Simulation summary

Within DFT-r2SCAN, NiV$_2$Se$_6$ (C2/m) (spin-orbit: if heavy) is found to have an ω$_{log}$ (r2SCAN, with any SOC correction) of 11.8 meV, a clean-limit λ$_L$ (r2SCAN, SOC-corrected where applicable) of 128 nm, an intrinsic coherence length ξ$_0$ (r²SCAN, SOC-corrected where applicable) of 537 nm and a product λ⟨ω²⟩ of EPC constant and mean square phonon frequency in r2SCAN, with any SOC correction of 145 meV². Within r2SCAN+rVV10, Li5Au5Sb (P3m1) is found to have a magnetic moment of 0.00 μB per atom. Within DFT-r2SCAN, CsBa$_2$Pd$_2$Si$_{15}$ (R3) is found to have a G of 34 GPa and an E of 90 GPa. silicon dicarbide (P4$_2$/mmc) was studied in DFT-HSE06, where its calculated bandgap equals 0.00 eV. Within DFT-r2SCAN, the (111) spinel MgRh$_2$O$_4$ surface (Fd-3m) is found to have a surface energy γ of 1.97 J m-2. Cd$_3$BeTe$_4$ (I-42m) was studied in DFT-r2SCAN, where its enthalpy of formation equals -0.53 eV per atom. Within DFT-r2SCAN, iron palladium (P4/mmm) is found to have an average volume per atom of 13.7 Å3/atom. Within r2SCAN+rVV10, the (0001) caesium sulphide surface (P-3m1) is found to have an ionization energy of 2.27 eV. Within PBEsol, with the gap widened to HSE06's, marcasite-type ruthenium ditelluride (Pnnm) (carriers: electrons) is found to have an ion-clamped dielectric constant (E$_g$ increased to the HSE06 value) of 16.4 and a static relative permittivity ε$_r$ with the bandgap opened to match HSE06 of 24.4. Cs2SnSi3As6 (C2/c) was studied in DFT-r2SCAN, where its mass per unit volume equals 4.40 g cm⁻³, its formation energy ΔE$_{cp}$ relative to the most competing phases equals 21 meV atom⁻¹ and its E$_{coh}$ per atom equals 3.33 eV per atom. Within DFT-r2SCAN, CsNbO$_2$F$_2$ (Pc) is found to have a maximum thickness-extensional electromechanical coupling k_t² of 47.4 %, a maximum longitudinal piezoelectric coefficient d$_{33}$ of 106.9 pC/N, a piezoelectric coefficient e$_{33}$ along the direction of its maximum of 3.65 C/m², a max. clamped-film piezoelectric constant e31,f of 5.22 C/m², a maximum longitudinal piezoelectric voltage coefficient of 180.0 mV m/N and a maximum energy harvesting figure of merit e$_{31}$,f²/ε of 63.0 GPa. aluminum antimonide was studied in r2SCAN with independent particles and G0W0's gap, where its polarization-dependent absorption edge shift equals 0.00 eV, its independent-particle electronic dielectric constant equals 9.57, its theoretical maximum solar cell efficiency for a film 500 nm thick equals 9.4 % and its absorption coefficient at 589 nm equals 0.00 per μm. Experimentally, AlSb (F-43m) has an electronic permittivity of 10.24. Within DFT-HSE06, GaSO3Cl2F (Cm, no. 8) is found to have a calculated E$_g$ (direct) of 5.95 eV. NaW$_3$O$_8$ (Amm2) was studied in DFT-r2SCAN, where its minimum ħω_p over polarizations equals 3.29 eV, its principal plasma energy ratio ħω_p,mid/ħω_p,max equals 0.97, its fraction of incident solar radiation absorbed by a flat surface equals 31 %, its daylight transmittance at a film thickness of 10 nm equals 84 %, its plasmonic figure of merit −ε′/ε″ at 633 nm equals 2.35 and its reflectivity R(λ = 633 nm) equals 81 %. Within DFT-r2SCAN, ScAsSe (P4/nmm) is found to have an average volume per atom of 19.6 Å3/atom. Within DFT-r2SCAN, MgBeS$_2$ (Pca2$_1$) is found to have a high-frequency dielectric constant ε$_∞$ (r2SCAN) of 4.36. Within r2SCAN+rVV10, sinoite (disilicon dinitride oxide) is found to have a magnetic moment of 0.00 μB per atom. Within DFT-HSE06, TlAgSc$_2$Te$_4$ (Cmcm) is found to have a calculated bandgap of 0.83 eV. Within DFT-r2SCAN, YZr2N3 (P4/mmm) is found to have a mass per unit volume of 6.76 g cm⁻³, a formation energy ΔE$_{cp}$ relative to the most competing phases of 46 meV atom⁻¹, an E$_{coh}$ per atom of 6.90 eV per atom and an electronic density of states at the Fermi level N(E$_F$) of 0.27 per eV per atom. Within DFT-HSE06, Be5H2Se4 (I-4) (temperature: 300, grain: 20) is found to have a lattice thermal cond. κ$_{latt}$ ∥ c (T = 300 K, HSE06, Boltzmann eq.) of 29.80 W m-1 K-1. Within DFT-r2SCAN, the (010) Nb$_2$Ni surface (Fmmm) (spin-unpolarized) is found to have a work function φ of 4.16 eV. Within Boltzmann equation in r2SCAN+rVV10, Ba3Dy2Zn2As2O5 (P42/mnm) (temperature: 300) is found to have a mean fractional phonon linewidth ⟨Γ/ω⟩ at T = 300 K from vdW-corrected r²SCAN of 11.8 %. Within r2SCAN+U, KAgV$_2$Te$_2$O$_{12}$ (Cc) is found to have an average volume per atom of 13.9 Å3/atom. Within HSE06+D3, Al$_2$BiAs (I-42d) is found to have a calculated E$_g$ (direct) of 1.49 eV, a mass per unit volume of 5.42 g cm⁻³ and a formation energy ΔE$_{cp}$ relative to the most competing phases of 64 meV atom⁻¹. Within DFT-r2SCAN, the (103) surface of AlSi2 (I41/amd) is found to have a surface energy γ of 0.73 J m-2. Nd$_4$Zn$_{12}$PbSnGe$_4$ (Pm) was studied in DFT-r2SCAN, where its bulk modulus B equals 78 GPa. InGaS2 (Pnma) was studied in r2SCAN+rVV10, where its average volume per atom equals 23.7 Å3/atom. Within r2SCANh, NdTiNbO$_6$ (Pna2$_1$) (remark: 4f moments left out) is found to have a magnetic moment of 0.00 μB per atom. Cs2CdSnSe4 (C2/c) was studied in r2SCAN+rVV10, where its enthalpy of formation equals -1.03 eV per atom. Sc$_2$CO (R-3m) was studied in DFT-r2SCAN, where its mass per unit volume equals 4.09 g cm⁻³, its formation energy ΔE$_{cp}$ relative to the most competing phases equals 20 meV atom⁻¹, its E$_{coh}$ per atom equals 6.74 eV per atom and its electronic density of states at the Fermi level N(E$_F$) equals 0.02 per eV per atom. LiAlF4 (P21/c) was studied in r2SCAN+rVV10, where its enthalpy of formation equals -3.69 eV per atom. Ba2CeThAs4 (Imma) (temperature: 600, bands: hse06, carriers: holes, doping: 19) was studied in strained cells' stresses (r2SCAN+rVV10), where its P-wave modulus M as provided to AMSET equals 108 GPa.